Computed values

Ti3Pt4Bi4 (I-42m), -1% biaxial strain in the (100) plane | r2SCAN | cell volume per atom 22.7 Å³ per atom
trigonal Al$_6$Se$_5$S (No. 156), +1.5% (0001) biaxial strain | r2SCAN+D3(BJ) | electron effective mass 0.47 m_e
C20H10N4O2 (P-1) | rVV10 | cell volume per atom 9.9 Å³ per atom [observed: volume = 10.30 Å³/atom (296 K, diffraction)]
monoclinic YLuH$_2$O$_2$S$_2$ (No. 6), -1.2% (001) biaxial strain | PBEsol | electron effective mass 1.48 m_e